Tl2Hg3S4 (C2/c) was studied in DFT-PBEsol, where its calculated bandgap equals 1.38 eV. As measured, it has an optical gap of 2.05 eV (at an unstated temperature).
Within DFT-r2SCAN, GdMg3N3 (P63/mmc, hexagonal) is found to have a net spin moment of 1.00 μB/atom.
Ni2ZnGa2Bi (P-3m1, trigonal) was studied in DFT-PBE, where its ΔEf equals -0.25 eV per atom.
Tl2SrCl4 (P4/mmm, tetragonal) was studied in DFT-r2SCAN, where its mean atomic volume equals 28.9 Å^3/atom.
Within DFT-HSE06, tetragonal dysprosium oxychloride (remark: 4f levels left out) is found to have a calculated minimum direct energy gap of 6.47 eV.
KMg4As2P (R-3m) was studied in r2SCAN+rVV10, where its net spin moment equals 0.00 μB/atom.
Within DFT-r2SCAN, CeNi2 (Fd-3m, cubic) is found to have a mean atomic volume of 15.1 Å^3/atom. In experiments on it, the volume is 15.87 Å³/atom (diffraction).
Within DFT-HSE06, LuAgF4 (Cm, monoclinic) is found to have a calculated bandgap of 4.59 eV.
Within DFT-r2SCAN, RbSbF6 (rubidium hexafluoroantimonate) (Fm-3m, cubic) is found to have a calculated minimum direct energy gap of 6.65 eV.
Within DFT-PBE, Na3TeF (Pm-3m, cubic) is found to have a ΔEf of -1.64 eV per atom.
NbVF6 (P-1, triclinic) was studied in r2SCAN+U+rVV10, where its calculated minimum direct energy gap equals 0.54 eV.
Within DFT-PBE, Sc2BC2 (I4/mmm, tetragonal) is found to have a bulk modulus of 139 GPa.
Within r2SCANh, PbThO3 (P4/nmm) is found to have a net spin moment of 0.00 μB/atom.
Na2PtO2 (Immm) was studied in r2SCAN+rVV10, where its ΔEf equals -1.20 eV per atom.
Li3Zr5N7 (P3m1) was studied in DFT-r2SCAN, where its mean atomic volume equals 11.6 Å^3/atom.
Within DFT-r2SCAN, OsSbAs (P2/m, monoclinic) is found to have a ΔEf of -0.12 eV per atom.